First-principles data

compound, symmetry, system, measured, functional, calculated VBM–CBM gap [eV]
CoPd, R-3m, -1.5% uniaxial strain along [0001], "unstrained Pd0.5Co0.5 (alloy): band gap = 0 eV (metallic, no gap)", LDA, 0.00
fluorite magnesium fluoride, #225, -, "MgF2 (P42/mnm): optical gap = 11.8 eV (single crystal, approximate one-photon absorption edge)", HSE06@PBE, 8.35
Sb2Fe2P3Cl3, #25, -, -, rSCAN, 0.00
Ruddlesden-Popper Ba2ZrO4, #139, -, -, HSE06@PBE, 4.97
hexagonal Na3Sb, P63/mmc, +2.4% biaxial strain in the (11-20) plane, "unstrained Na3Sb (α, P63/mmc): band gap = 1.1 eV", HSE06@PBE, 0.87
alpha-germanium selenide, #62, -, "band gap = 1.0 eV (single crystal, optical absorption)", GW (G0W0@PBEsol), 0.85
Li4ZrS3O, #36, uniaxially strained by +0.8% along [100], -, HSE06@PBE, 3.81
YInGa2O6, P-3m1, -, -, HSE06, 3.57
tungsten ditelluride, -, "atomically thin sheet, strained +3% along both in-plane axes", -, HSE06@PBE, 1.27
calcium zirconate, #156, +2% isotropic strain within the (0001) plane, -, HSE06@PBE, 5.50
TaWN2, P-6, on the lattice of TaTiN2, -, LDA, 0.00
double perovskite Ba2ScNbO6, -, +1.6% biaxial (001) strain at constant perpendicular cell length, -, HSE06, 4.13
ZrTaCN, #123, -, -, LDA, 0.00
Sn2GeSiO8, Cmm2, "-3.6% biaxial strain in the (010) plane, other dimensions held", -, HSE06@PBE, 4.29
selenium, #152, -, "Se (hexagonal (grey, metallic), P3121): band gap = 1.79 eV (300 K)", r2SCAN, 0.49
CaZn2Cu3, #65, uniaxially strained by +3% along [100], -, PBEsol, 0.00
BiSbS3, -, atomically thin sheet, -, HSE06@PBE, 1.40
PtAgNiAl, Pmmm, -, -, r2SCAN, 0.00
STO, #99, -, "SrTiO3 (cubic perovskite, Pm-3m): band gap = 3.2 eV", GW (G0W0@LDA), 3.45
KYSn2O6, #38, at 2.5 GPa, -, PBEsol, 1.72
ordered Mg0.5Cd0.5SnO2, #99, -, -, rev-vdW-DF2, 1.20
ordered Mg0.25Hg0.25Zn0.5S, #156, -, -, HSE06@PBE, 1.87
tin monosulfide, #62, -1.6% isotropic strain within the (010) plane, "unstrained SnS (orthorhombic, Pnma): band gap = 1.1 eV (approximate)", GW (G0W0@PBE), 0.90
zinc-blende Si0.5Ge0.5, -, +1.5% biaxial (001) strain at constant perpendicular cell length, "Si0.5Ge0.5 (alloy, amorphous): optical gap = 1.43 eV (film, hydrogenated a-Si,Ge:H, about 50 at.% Ge, magnetron sputtered, Tauc plot)", HSE06, 1.06
ordered Mg0.25Cd0.5Zn0.25O, #8, at 15 GPa, -, HSE06@PBE, 1.63
GeSiN2O, #9, -, -, optB88-vdW, 3.69
ordered MgSn0.5Ge0.5O3, #146, uniaxially strained by +2% along [11-20], -, HSE06@PBE, 4.52
HfSi5C3Ge3, #156, -, -, PBE, 0.00
antifluorite potassium telluride, -, at 1 GPa, -, GW (G0W0@LDA), 3.71
W3Mo, R-3m, +1% biaxial strain in the (0001) plane, -, PBE, 0.00
Ba3Cd2Sb4, C2/m, "+2% uniaxial strain along [010], other dimensions held", -, WC, 0.00
PdHfO3, #148, -, -, HSE06, 0.00